Calculated properties

| formula | symmetry | case | measured | functional | calculated energy gap [eV] |
|---|---|---|---|---|---|
| In<sub>4</sub>Ge<sub>2</sub>O<sub>8</sub>(OH)F<sub>3</sub> | Pc | - | - | HSE06 | 3.98 |
| AgC<sub>6</sub>F<sub>5</sub> | Cmcm | - | - | HSE06 | 4.00 |
| In<sub>3</sub>SbTe<sub>2</sub> | Immm | - | - | HSE06 | 0.00 |
| CuIn<sub>3</sub>Sb<sub>2</sub>Te<sub>2</sub> | P-4m2 | - | - | HSE06 | 0.54 |
| Li<sub>2</sub>Ti<sub>6</sub>O<sub>13</sub> | C2/m | - | band gap = 3.52 eV (powder) | r2SCAN | 3.42 |
| Zn3Ga2Ge3N8 | P-4 | - | - | HSE06 | 2.91 |
| MnZrI<sub>6</sub> | P-31c | - | - | HSE06 | 2.42 |
| Zr<sub>3</sub>ZnGa<sub>3</sub> | Cmcm | - | - | r2SCAN | 0.00 |
| MoF<sub>3</sub> | R-3c | - | - | HSE06 | 4.00 |
| Mo<sub>2</sub>TeSe<sub>3</sub> | Cmce | - | Mo2TeSe3 (alloy, P63/mmc): optical gap = 1.42 eV (1 layer, photoluminescence peak) | HSE06 | 1.35 |
| Hf<sub>2</sub>ZrN<sub>4</sub> | C2/m | - | - | DD-r2SCANH with spin-orbit coupling | 1.92 |
| Li<sub>2</sub>BaAu<sub>3</sub> | Cmcm | - | - | r2SCAN+rVV10 | 0.00 |
| Pt<sub>32</sub>B | P-43m | treated as non-magnetic | - | r2SCAN | 0.00 |
| MgSc<sub>2</sub>O<sub>4</sub> | Fd-3m | - | - | HSE06 | 5.75 |
| Rb<sub>3</sub>TaO<sub>4</sub> | Pnma | - | - | DD-RSH-CAM with spin-orbit coupling | 7.59 |
| La<sub>16</sub>ReO<sub>16</sub>Se<sub>3</sub>S<sub>8</sub> | Cm | - | - | HSE06 | 1.79 |
| SrZr(PO4)2 | P-1 | - | - | HSE06 | 6.14 |
| calcite-type ScBO3 | R-3c | start: r²SCAN | - | GW (G₀W₀@r2SCAN) | 7.60 |
| LiCaSb | Pnma | - | - | HSE06 | 1.21 |
| BaCdSbF | P4/nmm | - | - | HSE06+D3 | 0.87 |
| CaFe2O4-type BaGd<sub>2</sub>O<sub>4</sub> | - | - | - | r2SCAN | 3.64 |
| HfTeSe | P3m1 | - | - | HSE06 with spin-orbit coupling | 0.00 |
| Ba<sub>2</sub>In<sub>2</sub>O<sub>5</sub> | Ima2 | - | optical gap = 2.94 eV (at an unstated temperature, by diffuse reflectance spectroscopy, on a polycrystal) | evGW0 | 2.74 |
| Cu2ZnGeTe2S2 | C2 | - | - | r2SCAN | 0.37 |